Computed values

formula & symmetry & system & lab value & method & result \\
\hline
HfTi$_4$Se$_{10}$ (hafnium titanium selenide) & #164 & P = 6 GPa & - & WC & D(E) averaged from about 0.4 eV below to about 0.4 eV above E$_F$ 0.297 states/eV per atom \\
Cu$_6$TeSe$_5$ & #156 & - & - & PET-MAD-S 1.6 (machine-learned potential) & formation energy per atom -0.17 eV atom⁻¹ \\
zinc blende ZnTe & - & - & hole mass = 0.68 m_e (zincblende, 300 K) & DFT-PBE & harmonic mean of the directional hole effective masses 0.179 m_e \\
Ba$_2$ZrSnO$_6$ (barium zirconium tin oxide) & #123 & - & BaZr0.5Sn0.5O3 (alloy, Pm-3m): band gap = 4.2 eV (UV-vis diffuse reflectance at room temperature) & DFT-PBEsol & theoretical band gap 2.25 eV \\
NaLiMg$_2$F$_6$ (sodium lithium magnesium fluoride) & #38 & under biaxial strain of -1% in the (100) plane & - & DFT-r2SCAN & length of lattice vector a 7.283 Å; b 2.909 Å; unit-cell edge length c 9.505 Å; mass density 3.175 g/cm³; average nearest-neighbour interatomic distance 1.996 Å; minimum distance from Li to its nearest neighbors 1.977 Å \\
Mn$_6$ZnGeC$_2$ & #123 & - & - & DFT-PBE & D(E) averaged from about 0.2 eV below to about 0.2 eV above E$_F$ 0.721 states/eV per atom; spin polarization ratio near the Fermi energy -37.78 %; maximum atom-resolved spin moment 1.494 μ_B \\
NiO (nickel oxide) & #194 & - & NiO (R-3m): band gap = 4.0 eV (powder, O K-edge x-ray emission and absorption); NiO (rocksalt (cubic), antiferromagnetic, Fm-3m): ordered moment = 1.77 μB (for Ni) & HSE03 & theoretical E$_g$ (direct) 4.243 eV; maximum atom-resolved spin moment 1.669 μ_B \\
AgNiAsBr & R3m & at 6 GPa & - & DFT-PBE & length of lattice vector a 3.426 Å; unit-cell edge length c 21.93 Å; mass density 7.180 g/cm³; average nearest-neighbour interatomic distance 2.463 Å; minimum distance from Ni to its nearest neighbors 2.359 Å; distance from Ni to its farthest first-shell neighbor 2.527 Å \\